Calculated properties

titanium(IV) oxide [Pmmn] by r2SCAN meta-GGA → volume 11.4 Å³/atom; vs experimental value: TiO2 (P42/mnm): volume = 10.38 Å³/atom (diffraction)
ordered Mg0.5Zn0.5Te [I-42d], ε_biax = +1% in the (110) plane by PET-OMAD-S (machine-learned potential) → volume 31.0 Å³/atom
cubic aluminium nitride [F-43m], +3.6% shear deformation between [001] and [110] by BEEF-vdW → energy relative to the unstrained cell 7.925 meV/atom, shear stress 6.600 GPa
Ga2S2Se [Cc] by r2SCAN meta-GGA (remark: doubtful: two programs disagree under PBEsol) → mean distance to the nearest neighbour 2.274 Å
Hf1 N1 Ti1 [P4/nmm] by DFT (PBEsol) → bulk modulus 200 GPa
Ga1 In3 N5 Y1 [R3m] by DFT (PBEsol) → elastic constant C33 256.3 GPa, elastic constant C44 18.73 GPa, Poisson's ratio (Hill average) 0.372, longitudinal speed of sound in a polycrystal 5.422 km/s, transverse speed of sound in a polycrystal 2.449 km/s, elastic Debye temperature 332.5 K
NaRb2TlF6 [R-3], -2.25% biaxial strain in the (0001) plane by r2SCAN meta-GGA → lowest optical phonon at the zone centre (negative if imaginary) -42.92 cm⁻¹, mean electronic relative permittivity 2.210, long-wavelength refractive index (mean over directions) 1.487, birefringence (extraordinary less ordinary index) 0.003
Cu2 Ga2 Mg1 Y1 [P-3m1] by DFT (PBEsol) → energy of formation -0.41 eV/atom
Co1 Cr2 Mo1 [Fm-3m] by PBEsol+SOC (remark: doubtful) → net moment 0.74 μB/atom
scheelite-type calcium molybdenum oxide [I4_1/a] by DFT-LDA → calculated smallest direct gap 3.353 eV; vs experimental value: band gap = 3.79 eV (tetragonal scheelite, powder, UV-vis diffuse reflectance)
Ag1 Co1 Se2 [I-42d] by BEEF-vdW → net moment 0.00 μB/atom
MnInAl [P42/mmc] by AM05 (remark: not the ground state) → volume 17.9 Å³/atom
In1 Sb3 Ti2 [P-4m2] by PET-OMAD-S (machine-learned potential) → energy of formation -0.31 eV/atom
Zr4RuCu [Cmmm], +1% biaxial strain in the (100) plane, other dimensions held by r2SCAN meta-GGA → density of states within about 0.2 eV of the Fermi level 0.610 states/eV per atom, energy relative to the unstrained cell 3.404 meV/atom, mean in-plane stress, positive in tension 2.790 GPa
As1 In4 N2 P1 [I-4], ε_biax = +1.5% in the (001) plane by r2SCAN+rVV10 → volume 20.6 Å³/atom
Al1 Mn1 O3 [R-3] by SOGGA (remark: not the ground state) → density of states within about 0.2 eV of the Fermi level 0.578 states/eV per atom, spin polarisation near the Fermi level 99.84 %, largest spin moment on one atom 3.655 μB
Au1 Cd1 Cs1 Se2 [Cmme], +1.5% (001) biaxial strain, out-of-plane dimension fixed by r2SCAN meta-GGA → mean distance to the nearest neighbour 2.754 Å, shortest distance from Cd to its first shell of neighbours 2.712 Å, longest distance from Cd to its first shell of neighbours 2.712 Å
Br2 Cs2 O1 Rb2 [I4/mmm] by LC-ωPBE → calculated band gap 6.53 eV
Ag2 Hg1 S2 Se2 Sn1 [C2] by r2SCAN+D3(BJ) → energy of mixing from Ag2HgSnS4 and Ag2HgSnSe4 in the I-42m structure -0.836 meV/atom
Pb1 Se1 Te2 Zn2 [Cm] by MACE-MPA-0 (machine-learned potential) → energy of formation -0.43 eV/atom
Cd3 Hg1 S3 Se1 [R3m] by r2SCAN meta-GGA → hole mass (harmonic mean over directions) 0.242 m_e
Ga1 Ir1 Mg1 Ti1 [F-43m] by r2SCAN meta-GGA → volume 14.9 Å³/atom
Co2 Mo3 Ni1 [P-6m2], cell parameters taken from Mo3Ru2Ni by vdW-DF-cx → density of states within about 0.2 eV of the Fermi level 1.115 states/eV per atom, spin polarisation near the Fermi level -9.14 %, largest spin moment on one atom 0.632 μB
Ag1 Au1 Ti1 [I4mm] by MACE-MPA-0 (machine-learned potential) → shear modulus (Hill average) 46.55 GPa, Young's modulus (Hill average) 125.8 GPa, elastic constant C11 160.4 GPa, elastic constant C12 145.4 GPa, elastic constant C13 102.6 GPa, elastic constant C33 245.2 GPa